First-principles data

Crystal, Symmetry, Case, Method, Remark, Result, measured
delafossite AgAlO2, "R-3m, No. 166", +1.6% biaxial strain in the (10-10) plane, GGA-PBEsol, -, volume 11.2 Å³/atom, unstrained AgAlO2 (P63/mmc): volume = 11.09 Å³/atom (diffraction)
hexagonal Cu5 W1, "P-62m, No. 189", -, HSE, -, theoretical band gap 0.00 eV, -
monoclinic C1 Ge3 Si2 Sn2, "Cm, No. 8", -, LDA, doubtful: it includes the strain energy of another functional's geometry, formation energy 0.27 eV/atom, -
hexagonal Ge2 Si1 Ti3 W3, "P-62m, No. 189", -, HSE, -, bulk modulus 204 GPa, -